Experimentally, PbTe (Fm-3m) has a = 6.454 Å (fcc, 298 K) and a density of 8.16 g/cm³ (300 K). Calculations on rock-salt lead(II) telluride (space group #225) with PBEsol yield a unit-cell edge length a of 6.442 Å, a density of 8.318 g/cm^3, a mean distance to the closest neighbouring atom of 3.221 Å and an average distance d_avg from Te to the 6 nearest atoms of 3.221 Å.

Experiment gives BaZrO3 (Pm-3m) a = 4.18 Å (cubic perovskite, single crystal XRD). Calculations on cubic BZO with LDA yield a unit-cell edge length a of 4.161 Å.

With PBE, we obtain for K2Rb2OBr2 (space group #44) a unit-cell edge length a of 5.264 Å, a unit-cell parameter b of 5.514 Å and a cell length c of 17.19 Å.

With PBEsol, we obtain for AlInSb2 (space group #160) (+0.75% biaxial epitaxial strain on (0001), i.e. {111} referred to the cubic parent cell) a unit-cell edge length a of 4.518 Å and a cell length c of 21.87 Å.

With PBEsol, we obtain for substitutional Zn on the Al site (Zn_Al) in AlSc (space group #166) ((111)-oriented, in-plane biaxial strain of +4.5%, 1 of 16 sites doped) a unit-cell edge length a of 4.943 Å, a cell length c of 5.753 Å, a mean dopant-site bond length (CN = 8) of 2.946 Å and a change in cell volume per atom of -0.145 %.

With PBEsol, we obtain for substitutional Zn on the Al site (Zn_Al) (next to 3 As and 1 P) in Al2GaP2As (space group #156) (1/8 substitution) a unit-cell edge length a of 3.885 Å, a cell length c of 9.659 Å, a mean dopant-site bond length (CN = 4) of 2.399 Å and a change in cell volume per atom of -0.465 %.

Calculations on substitutional Se on the Cl site (Se_Cl) (next to 4 Br, 4 Cl and 3 La) in La2Cl3Br3 (space group #6) (16.7% Se doping) with PBEsol yield a unit-cell edge length a of 7.531 Å, a unit-cell parameter b of 4.396 Å, a cell length c of 7.830 Å, a mean dopant-site bond length (CN = 11) of 3.327 Å and a change in cell volume per atom of 1.858 %.

Calculations on Cd substituting for In (next to 1 In and 3 Te) in In3GaTe2Se2 (space group P3m1) (1 in 12) with PBE+D3(BJ) yield a unit-cell edge length a of 4.130 Å, a cell length c of 16.40 Å, a mean dopant-site bond length (CN = 4) of 2.774 Å and a change in cell volume per atom of -0.971 %.

With PBEsol, we obtain for substitutional Cu on the Ag site (Cu_Ag) in chalcopyrite silver aluminum disulfide (1/8 substitution) a unit-cell edge length a of 5.574 Å, a cell length c of 10.47 Å, a mean dopant-site bond length (CN = 4) of 2.333 Å and a change in cell volume per atom of -1.695 %.

Calculations on substitutional C on the N site (C_N) (site 3 of 4) in Ga4ScYN6 (space group #8) (5.56% C doping) with PBE yield a unit-cell edge length a of 5.878 Å, a unit-cell parameter b of 10.24 Å, a cell length c of 5.257 Å, a mean dopant-site bond length (CN = 4) of 2.193 Å and a change in cell volume per atom of 0.604 %.

With PBE, we obtain for YAlN2 (space group R3m) a unit-cell edge length a of 3.413 Å, a cell length c of 17.16 Å, a density of 4.143 g/cm^3, a mean distance to the closest neighbouring atom of 2.005 Å and a minimum distance between any two atoms of 1.896 Å.

With PBEsol, we obtain for HfCaRb2Se4 (space group #12) a unit-cell edge length a of 15.78 Å, a unit-cell parameter b of 4.045 Å, a cell length c of 7.217 Å, a density of 5.164 g/cm^3, a mean distance to the closest neighbouring atom of 2.875 Å and a conventional-cell β of 99.93 deg.

With PBEsol, we obtain for SnSiO4 (space group #65) (subjected to +1% equibiaxial strain parallel to (001), a {001} plane of the underlying tetragonal lattice) a unit-cell edge length a of 6.338 Å, a unit-cell parameter b of 6.501 Å and a cell length c of 2.938 Å.

Measurements on Rb2TeCl6 (Fm-3m) find a = 10.25 Å (K2PtCl6 type (J1_1)). With PBE, we obtain for vacancy-ordered double perovskite rubidium hexachlorotellurate (space group #225) a unit-cell edge length a of 10.48 Å.

Calculations on Sn2PbO3 (space group #129) with rev-vdW-DF2 yield a unit-cell edge length a of 3.899 Å and a cell length c of 14.89 Å.

Calculations on Al5P4As (space group R3m) with LDA yield a unit-cell edge length a of 3.878 Å and a cell length c of 47.46 Å.